Compound & Symmetry & Case & Method & Remark & Result & lab value \\
\hline
alpha-Sr$_{2}$CrO$_{4}$ & I4/mmm & - & PBEsol & not the ground state & total magnetic moment per atom 0.00 μB/atom & - \\
TaSiC2 & P3m1 & - & MACE-MPA-0 (machine-learned potential) & - & formation enthalpy -0.06 eV per atom & - \\
Li$_{8}$GeO$_{6}$ & P6$_{3}$cm & +1% uniaxial strain along [1-100] & PBE & - & reciprocal of the direction-averaged inverse hole effective mass 2.268 m_0 & - \\
ordered Ta$_{0.75}$Nb$_{0.25}$NO & Cm & - & PBEsol & - & volume 13.4 Å^3/atom & - \\
Cd$_{3}$HgZn$_{2}$S$_{6}$ & Cm & - & PET-OMAD-S (machine-learned potential) & - & volume 22.9 Å^3/atom & - \\
3R-CuAlO$_{2}$ & - & - & MACE-MPA-0 (machine-learned potential) & - & formation enthalpy -2.21 eV per atom & - \\
hcp Cd & P63/mmc & - & LDA & - & density of states N(E) averaged over approximately E$_{F}$ ± 0.2 eV 0.270 states/eV per atom; mean carrier speed at the Fermi energy 12.65 10⁵ m/s; directionally averaged bare plasma frequency 7.749 eV; basal-plane Drude plasma energy ħω_p 7.673 eV; c-axis unscreened plasma energy 7.900 eV; ρ × λ (directional average) 12.02 10⁻¹⁶ Ω m² & - \\
PbAl$_{2}$SnO$_{6}$ & Fm$\bar{3}$m & on the lattice of PbV2SnO6 & PBEsol & - & avg. NN distance r$_{NN}$ 2.081 Å; average nearest-neighbor distance at the 6-coordinate Al site 1.922 Å & - \\
1T-TiSe$_{2}$ & - & at 2 GPa & PBE+D3(BJ) & - & volume 19.7 Å^3/atom & TiSe2 (P-3m1) at ambient pressure: volume 21.60 Å³/atom (diffraction) \\
ordered Hf$_{0.25}$Zr$_{0.75}$O$_{2}$ & Pmm2 & -2.4% uniaxial strain along [010], other dimensions held & HSE06@PBE & - & calculated electronic band gap 6.21 eV & - \\
4H-Ge & P6$_{3}$/mmc & +2.4% biaxial strain in the (0001) plane & Tersoff (force field) & - & volume 23.5 Å^3/atom & unstrained Ge (Fd-3m): volume 22.63 Å³/atom (298 K, diffraction) \\
thortveitite-type Sc$_{2}$Si$_{2}$O$_{7}$ & - & -1% biaxial strain in the (001) plane & PBEsol & - & elastic strain energy 1.879 meV atom⁻¹; average in-plane normal stress (+ tensile, − compressive) -2.394 GPa & - \\
ordered Zn$_{0.5}$Cd$_{0.5}$ & Pm$\bar{3}$m & at 1 GPa & r²SCAN & - & density of states N(E) averaged over approximately E$_{F}$ ± 0.2 eV 0.346 states/eV per atom; mean carrier speed at the Fermi energy 14.41 10⁵ m/s; c$_{11}$ 42.82 GPa; c$_{12}$ 82.28 GPa; c$_{44}$ -5.04 GPa & - \\
MgZn$_{2}$O$_{3}$ & P$\bar{3}$m1 & - & MACE-MPA-0 (machine-learned potential) & - & formation enthalpy -1.90 eV per atom & - \\
W$_{2}$TiIrO$_{8}$ & Cmm2 & - & PW91 & - & volume 11.2 Å^3/atom & - \\
Pb$_{2}$SnNb$_{3}$O$_{9}$ & P4/mmm & on the lattice of Pb2SnTi3O9 & PBE & - & density of states N(E) averaged over approximately E$_{F}$ ± 0.4 eV 0.329 states/eV per atom & - \\
HfSnS$_{2}$Se$_{2}$ & P3m1 & on the lattice of TiSnS2Se2 & PBE+D3(BJ) & - & calculated electronic band gap 0.22 eV & - \\
LiNbO3-type LiTaO$_{3}$ & - & - & r²SCAN0 & - & calculated minimum direct band gap 6.388 eV & smallest direct gap 4.9 eV (298 K) \\
ordered PbSe$_{0.5}$Te$_{0.5}$ & R$\bar{3}$m & - & PBE & - & calculated minimum direct band gap 0.503 eV & PbSe0.5Te0.5 (alloy, Fm-3m): band gap 0.3 eV (300 K, optical gap) \\
Ni & Fm-3m & - & r²SCAN+rVV10 & - & density of states N(E) averaged over approximately E$_{F}$ ± 0.2 eV 1.257 states/eV per atom; mean carrier speed at the Fermi energy 3.482 10⁵ m/s; spin polarization ratio near the Fermi energy -77.47 %; largest local spin magnetic moment μ$_{spin}$ 0.751 μ_B & ordered moment 0.6 μB (fcc, for Ni, 0 K, neutron diffraction) \\
MgLu$_{2}$Ta & Fm$\bar{3}$m & - & PBEsol & - & volume 22.2 Å^3/atom & - \\
SnGeSiN$_{4}$ & Cm & +1% biaxial strain in the (001) plane & PBE0@PBE & - & calculated electronic band gap 2.93 eV & - \\
ordered Cd$_{0.5}$Hg$_{0.5}$Se & P$\bar{4}$m2 & -1.5% biaxial strain in the (001) plane & Stillinger-Weber (force field) & - & elastic strain energy 3.128 meV atom⁻¹; average in-plane normal stress (+ tensile, − compressive) -1.214 GPa & - \\
Pb2Cd2SnTe5 & R3m & - & PET-OMAD-S (machine-learned potential) & - & formation enthalpy -0.31 eV per atom & - \\